Calculated properties

formula, space group, case, theory, remark, calculated energy gap [eV], experiment
CO₂, "P4₂/mnm, no. 136", -, hybrid DFT (HSE06), -, 8.43, -
MnAlSbS, "R3m, no. 160", -, hybrid DFT (HSE06), not the ground state, 1.26, -
magnesium aluminum selenide Mg₂Al₂Se₅, "P3̄m1, no. 164", pressure: 1 GPa, HSE06+D3, -, 2.28, -
barium gold indium silicide Ba₂Au₄InSi₃, "P4̄m2, no. 115", -, HISS, -, 0.00, -
cadmium platinum gallium germanide Cd₃PtGa₃Ge₂, "P6̄2m, no. 189", pressure: 6 GPa, hybrid DFT (HSE06), -, 0.00, -
magnesium lanthanum oxide MgLa₃O, "Pm3̄m, no. 221", -2% axial strain in the [001] direction, hybrid DFT (HSE06), -, 0.00, -
ordered ZrSe₁.₅Te₀.₅, "C2/m, no. 12", "+1.5% strain along [010], no Poisson relaxation", rev-vdW-DF2, -, 0.00, -
Au3Mg4, I4/mmm, -, hybrid DFT (HSE06), -, 0.00, -
ordered AlP₀.₆₂₅Sb₀.₃₇₅, "Amm2, no. 38", -, hybrid DFT (HSE06), -, 1.28, -
tin bromide SnBr₂, "Pnma, no. 62", -, GW (G0W0@r2SCAN), -, 3.59, band gap = 3.4 eV
calcium selenide CaSe, "P6₃/mmc, no. 194", -, hybrid DFT (HSE06), -, 2.51, CaSe (Fm-3m): band gap = 3.85 eV
intermetallic VMo₂, "I4/mmm, no. 139", -, hybrid DFT (HSE06), -, 0.00, -
Cd₄Zn₂S₃Te₃, "Cm, no. 8", ε_biax = -1% in the (001) plane, AM05, -, 0.23, -
AlAsSe, "P2₁/m, no. 11", -, HSE06+D3, -, 1.78, -
Nb6MoRu, I4/mmm, -, r2SCAN+rVV10, -, 0.00, -
CuAgSbO₃, "Pc, no. 7", lattice parameters set to CuAgBiO₃ values, BEEF-vdW, -, 1.11, -
intermetallic FeAl, "R3̄m, no. 166", -, PBEsol+SOC, not the ground state, 0.00, "FeAl (Pm-3m): band gap = 0 eV (metallic, no gap)"
Hf₃TiS₅Se₃, "P3m1, no. 156", -, TM, -, 0.00, -
manganese copper nitride Mn₇CuN₂, "P4/mmm, no. 123", -, hybrid DFT (HSE06), doubtful, 0.00, -
Zr2Fe2GeSb, I-42d, spins ferromagnetic, DFT (LDA), -, 0.00, -
HfAlCN, "P3m1, no. 156", -, OFR2, doubtful: the gap is so narrow that the bands may be crossed or inverted, 0.09, -
intermetallic Au₄Ag₃In₃Sn₂, "R3m, no. 160", -, hybrid DFT (HSE06), -, 0.00, -
MnPt3, P63/mmc, on the lattice of MnFe3, DFT (r2SCAN), -, 0.00, -
Ca2HfTi3Ir4, C222, -, OFR2, -, 0.00, -
chalcopyrite CuGaS₂, "I4̄2d, no. 122", -, MN12-SX, -, 2.17, "band gap = 2.4 eV (chalcopyrite, 300 K)"
SrSiVBiO₈, "P3, no. 143", -, hybrid DFT (HSE06), -, 2.83, -
ZrTi5C4, P3m1, -, HSE12s, -, 0.00, -
bismuth telluride Bi₂Te₃, "P3̄m1, no. 164", ε_biax = -2% in the (0001) plane, PBE0, -, 1.81, unstrained Bi2Te3 (phase not stated): band gap = 0.15 eV (approximate value)
HfZr2Zn3, I4/mmm, I4/mmm order with 67% unlike pairs, DFT (r2SCAN), -, 0.00, -
indium gallium arsenide In₂GaAs₃, "Immm, no. 71", -, hybrid DFT (HSE06), -, 0.00, -
Rb3SbO4, Imm2, -, DFT (PBEsol), -, 2.40, -
MgHg₃S₂Se₂, "R3m, no. 160", ε_biax = +2% in the (0001) plane, DFT (PBEsol), -, 0.00, -